Simulation summary

formula & symmetry & functional & remark & enthalpy of formation [eV atom⁻¹] & experimental value \\
\hline
Zr2ZnIn & I4/mmm & HSE & - & -0.3 & - \\
Cs2Ag2TiS4 & C222 & GGA-PBEsol & - & -1.1 & - \\
Hf3Sn & Pm-3n & HSE & - & -0.2 & - \\
TiPdAuIn & F-43m & HSE & - & -0.5 & - \\
VMoN & P31m & vdW-DF-C09 & doubtful: it includes the strain energy of another functional's geometry & -1.0 & - \\
Au2CdZn3AlGaS8 & P1 & r²SCAN & - & -0.8 & - \\
SbTe2 & C2/m & rVV10 & - & 0.0 & - \\
MgSn2ZnSe4 & P-42m & PET-OMat-S (machine-learned potential) & - & -0.5 & - \\
MgZn2As2 & P-3m1 & TM & doubtful: the cell isn't fully relaxed & -0.3 & - \\
ZrAgZn2 & Fm-3m & GGA-PBEsol & - & -0.2 & - \\
HfAgSi & P-6m2 & rSCAN & doubtful: it includes the strain energy of another functional's geometry & -0.2 & - \\
MgGe2S2Se & Immm & GGA-PBEsol & - & -0.6 & - \\
NaAgZnSnS4 & I-4 & PBEsol+D3 & doubtful: it includes the strain energy of another functional's geometry & -0.6 & - \\
Ti2TaAlC2 & P3m1 & GGA-PBEsol & - & -0.8 & - \\
Y2ZnSb & Amm2 & r²SCAN-L & - & -0.8 & - \\
MgBiO3 & R-3 & WC & - & -1.7 & - \\
Sr2Pb & Fm-3m & r²SCAN & - & -0.7 & - \\
In2B2P3As & P-4m2 & r²SCAN & - & 0.0 & - \\
LaInC & P4/nmm & r²SCAN+rVV10 & - & 0.3 & - \\
Be2Si2P3Sb & C2 & GGA-PBEsol & - & -0.2 & - \\
TaTiSi4 & C2/m & SG4 & - & -0.6 & - \\
ZnCu2SnTe3Se & Cm & r²SCAN & - & -0.3 & - \\
CsBe4As3 & P4/mmm & SCAN+rVV10 & - & -0.3 & - \\
iron trigallide & P4_2/mnm & GGA-PBEsol & - & -0.3 & formation enthalpy -99.2 kJ/mol (powder, 298 K, direct synthesis calorimetry) \\